Within vdW-DF, tetragonal AgMgY₂ (space group P4mm) is found to have a near-Fermi-level density of states (DOS, window half-width ≈ 0.2 eV) of 1.235 states/eV per atom and an average Fermi velocity of 2.415 10⁵ m/s.

tetragonal Cl₄FeLi (space group I4̄) was studied in DFT-PBEsol, where its average volume per atom equals 27.0 A^3/atom.

Within CAM-B3LYP, GeSi3 (space group Pmma) is found to have a calculated Eg^dir of 3.869 eV.

AgAlTe2 (space group Pmn21) (+1.6% biaxial strain in the (100) plane, other dimensions held) was studied in DFT-r2SCAN (remark: without LO-TO splitting), where its highest Γ-point phonon frequency equals 349 cm^-1.

Within HSE12s, monoclinic PSe₂Zr₂ (space group C2/m) is found to have a near-Fermi-level density of states (DOS, window half-width ≈ 0.4 eV) of 0.262 states/eV per atom.

SrAg2GeSi (space group Fmm2) was studied in DFT-HSE06, where its calculated bandgap equals 0.00 eV.

Within TPSS, rhombohedral Al4C3 (space group R-3m) (-1.5% uniaxial strain along [1-100], other dimensions held) is found to have a calculated Eg^dir of 1.935 eV.

Within DFT-PBEsol, orthorhombic CsPbBr3 (space group Pnma) (+2.4% uniaxial strain along [100], other dimensions held) is found to have an elastic strain energy of 1.138 meV per atom and a uniaxial stress σ (positive in tension) of 0.384 GPa.

Within HSE06+D3(BJ), GaS (space group R3m) (+3% biaxial strain in the (0001) plane) is found to have a calculated Eg^dir of 1.979 eV. Measurements on unstrained GaS (P63/mmc) find a smallest direct gap of 2.92 eV (modulated reflectance at room temperature).

monoclinic GePd₅ (space group C2/m) was studied in DFT-HSE06, where its formation energy from the elements equals -0.42 eV atom⁻¹.

Within DFT-HSE06, Ba2CuAuO4 (space group P4/mmm) (-3% biaxial strain in the (100) plane) (remark: doubtful: the cells may be in different spin or electronic states, so their differences needn't come from the stated change; without LO-TO splitting) is found to have a highest Γ-point phonon frequency of 645 cm^-1.

monoclinic AlGaIn₄N₆ (space group Pm) (under uniaxial strain of +1% in the [100] direction) was studied in DFT-r2SCAN (remark: without LO-TO splitting), where its highest Γ-point phonon frequency equals 681 cm^-1.